Task: estimate the PET-MAD-S 1.6 (machine-learned potential) result for RbAu2PSe4 (space group I222).
Answer: volume per atom 29 Å³/atom

In experiments on CdSe (P63mc), the volume is 28.05 Å³/atom (diffraction).
Q: What does AM05 give for rock-salt CdSe?
A: The volume per atom is 22 Å³/atom.

Task: estimate the PET-MAD-S 1.6 (machine-learned potential) result for Mg2GaSbN4 (space group Pm).
Answer: volume per atom 13 Å³/atom

Q: What does DFT-r2SCAN give for Ag₂PuCl₆ (space group C2/m)?
A: The volume per atom is 27 Å³/atom.